We ran PBEsol on In at the Li position in hexagonal LiNa₂O₄Sb (P-6m2) (-1% biaxial strain in the (0001) plane (indexed on the ordered cell), 1 in 4) and found that its cell parameter a is 3.566 Å, its unit-cell parameter c is 9.529 Å, its ⟨d⟩ from the doped site to its 3 NNs is 2.069 Å and its volumetric strain based on volume per atom is 2.300 %.
We ran PBE+D4 on a neutral Cl interstitial in demicheleite-(Cl) (BiSCl) (Pnma) (24-atom cell) and found that its calculated largest energy gap near the Fermi level is 1.525 eV and its calculated ε(lowest unoccupied) − ε(highest occupied) is 0.000 eV. Experimentally, undoped BiSCl (Pnma) has a band gap of 1.9 eV (powder).
We ran PBEsol on the (010) facet of orthorhombic PSbW (Cmc2₁) (12.1 Å slab) and found that its WF is 4.7 eV.
We ran LDA on the (11-20) facet of hexagonal Cu₂IN₂Sc (P-6m2) (8.1 Å slab) and found that its WF is 4.8 eV.
When the (100) facet of tetragonal strontium palladium arsenide (SrPd₂As₂) (P4/nmm) (8.8 Å slab) is calculated with PET-OMAD-S (machine-learned potential), the γ_surf is 0.7 J m⁻².
When the (11-20) facet of rhombohedral CdPbSTe (R3m) (4.3 Å slab) is calculated with PBEsol, the VBM depth below vacuum is 5.3 eV.
We ran PBE+D3(BJ) on trigonal ordered Na₀.₅Li₀.₅Se₀.₅S₀.₅ (P3m1) and found that its me* is 0.35 m₀.
When the (001) facet of monoclinic aluminum tantalum oxide (AlTaO₄) (C2/m) (6.2 Å slab) is calculated with PBE0@PBE, the calculated bandgap energy is 7.0 eV.